Calculated properties

optB88-vdW gives ZrNbMo (Imma) (remark: doubtful: it includes the strain energy of another functional's geometry) a ΔE_f of -0.08 eV per atom. HSE12 gives the neutral Va(Y) defect in Y2Rh3Cu (R-3m) (24 atoms per supercell) (remark: doubtful: the average over energy may be far from the value at the Fermi level itself, and can even change the other way) a D(E) averaged from about 0.4 eV below to about 0.4 eV above E_F of 0.442 states/eV per atom. optPBE-vdW predicts that the CsRb4F5(100) surface (C2/m) (11.6-Å-thick slab) has an electron affinity (EA) of 1.99 eV. DFT-r2SCAN predicts that the neutral Sc(Pt) defect (next to 12 Pt) in ScPt7 (Fm-3m) (in the scandium-rich limit, using a cell of 32 atoms) has a defect formation energy of -4.80 eV. DFT-r2SCAN predicts that the neutral Va(C) defect in Nb2WCN2 (P-6m2) (24 atoms per supercell) has a D(E) averaged from about 0.4 eV below to about 0.4 eV above E_F of 0.354 states/eV per atom. DFT-HSE06 gives Sr6Cu5AgZn6 (P-6) (remark: doubtful: it includes the strain energy of another functional's geometry) a ΔE_f of -0.08 eV per atom. PET-OMat-S (machine-learned potential) gives Ni8Zn3Hg3Ge2 (Amm2) a highest zone-center phonon frequency of the computed cell of 242.1 cm^-1. DFT-HSE06 gives the (100) surface of MnAg3Se4 (I-42m) (8.8 Å film) a total magnetic moment per atom of 0.25 μ_B/atom. DFT (LDA) gives Sr2CuGaO3S (P4/nmm) a calculated widest DOS gap near the Fermi level E_F of 0.617 eV and a calculated HOMO-LUMO gap of 0.617 eV. Experimentally, Sr2CuGaO3S (P4/nmm) has a band gap of 2.43 eV (powder, diffuse reflectance). r2SCAN+D3(BJ) predicts that Zr5P2Se4 (C2/m) has a D(E) averaged from about 0.4 eV below to about 0.4 eV above E_F of 0.327 states/eV per atom. DFT (LDA) gives the BaCa(100) surface (P4/nmm) (14.0-Å-thick slab) a D(E) averaged from about 0.2 eV below to about 0.2 eV above E_F of 1.438 states/eV per atom. MACE-MPA-0 (machine-learned potential) predicts that a neutral Sb vacancy (site 3 of 3) in Sr2CaPd3Sb4 (P-4m2) (30-atom cell, from the pure elements) has a defect formation energy of 1.64 eV.